First-principles data

Co2BeO4 [Fd-3m, #227]
functional: r2SCAN+U
calculated bandgap: 2.73 eV

LiMn2F6 [P42nm]
functional: r2SCAN+U
maximum spin polarization of the current over all directions: 0.0 %
maximal altermagnetic spin-splitting energy: 0.00 eV
avg. altermagnetic splitting ΔE_avg: 0.000 eV
energy of the lowest non-altermagnetic order relative to the lowest altermagnetic order: -22.7 meV per magnetic atom

Li4RbF5 [I41/amd, #141]
functional: an optimally tuned hybrid (PBE-based, with a spin-orbit correction)
calculated Eg^dir − Eg (optimally tuned hybrid): 0.15 eV

Mn2VTa [Fm-3m, #225]
functional: r²SCAN
magnetic moment per atom: 0.00 μ_B/atom

LiSr3TaO6 [R-3c]
functional: r²SCAN
calculated direct gap Eg^dir: 4.35 eV

UNBr [P4/nmm]
functional: HSE06+D3
calculated bandgap: 0.98 eV

WLiRb2Cl6 [Fm-3m, #225]
functional: r2SCAN+rVV10
largest site-resolved magnetic moment: 1.78 Bohr magnetons
magnetization: 0.00 T
energy advantage of parallel spin alignment over the best alternative arrangement: -12 meV per magnetic atom

CeOBr [P63/mmc, #194]
functional: r2SCAN+rVV10
mean atomic volume: 21.4 A^3/atom

Zn3Cs2N2S [P21/m, #11]
functional: r²SCAN
calculated bandgap: 1.78 eV

Cu2B2SeS3 [Pmn21]
functional: GGA-PBE
mean atomic volume: 15.0 A^3/atom

AgKS [P63/mmc, #194]
functional: r2SCAN+rVV10
mean atomic volume: 24.1 A^3/atom

Cr4Mn2SeS7 [R3m, #160]
functional: r²SCAN
ΔEf: -1.08 eV per atom

Cs2HBr [R-3m, #166]
functional: r²SCAN
mean atomic volume: 40.7 A^3/atom

CrMnS2 [P2, #3]
functional: r²SCAN
magnetic moment per atom: 0.38 μ_B/atom

ZnCo2Y2 [Immm, #71]
functional: r²SCAN
largest site-resolved magnetic moment: 1.43 Bohr magnetons
magnetization: 0.26 T
magnitude of the spin polarisation of the Fermi-level density of states: 16 %
energy advantage of parallel spin alignment over the best alternative arrangement: 24 meV per magnetic atom

GaNa3TeO6 [C2, #5]
functional: HSE
calculated direct gap Eg^dir: 4.60 eV

VFeI [P-3m1, #164]
functional: r2SCAN+rVV10
mean atomic volume: 22.0 A^3/atom

Rb2Fe3O8B2 [C2, #5]
functional: r²SCAN
calculated bandgap: 0.26 eV

NaLaTi2O6 [P4mm]
functional: r²SCAN
ΔEf: -3.33 eV per atom

Re3Cl13 [P1, #1]
functional: r2SCAN+rVV10
calculated bandgap: 0.40 eV

Mg3BaTe4 [I-42m, #121]
functional: HSE
calculated bandgap: 1.93 eV

Co2ZrGe2 [I4/mmm, #139]
functional: r²SCAN
ΔEf: -0.41 eV per atom

Li2BaZnAs2 [C2/m]
functional: GGA-PBE
ΔEf: -0.76 eV per atom

U2As3Se [P4mm, #99]
functional: r²SCAN
remark: the crystal is unstable
energy released upon reaction with solid Fe: 0.33 eV per atom

Nb2Ba6O11 [P1, #1]
functional: GGA-PBE
mean atomic volume: 18.5 A^3/atom

CoI2 [C2, #5]
functional: r2SCAN+U
largest site-resolved magnetic moment: 2.59 Bohr magnetons
magnetization: 0.00 T
energy advantage of parallel spin alignment over the best alternative arrangement: -27 meV per magnetic atom

Cr2CsF6 [C2/m, #12]
functional: PBE+U
magnetic moment per atom: 0.78 μ_B/atom

PdCoTl2F6 [P4/mmm, #123], double counting: following, kelvin: 600
functional: PBEsol+DMFT at 600 K, paramagnetic
PM-state E_gap (DMFT): 3.0 eV
largest persistent on-site moment along one axis in the paramagnetic DMFT solution: 2.9 Bohr magnetons
largest single-axis instantaneous local moment from dynamical mean-field theory: 2.94 Bohr magnetons

LuAu [Cmcm]
functional: GGA-PBE
mean atomic volume: 22.8 A^3/atom
measured: LuAu (Pm-3m): volume = 21.35 Å³/atom (diffraction)

HfCoGa [Pnma]
functional: GGA-PBE
ΔEf: -0.51 eV per atom

Sc2CaLi2O5 [Cm, #8]
functional: HSE
magnetic moment per atom: 0.00 μ_B/atom

NbOBr2 [C2, #5]
functional: HSE06+D3
magnetic moment per atom: 0.00 μ_B/atom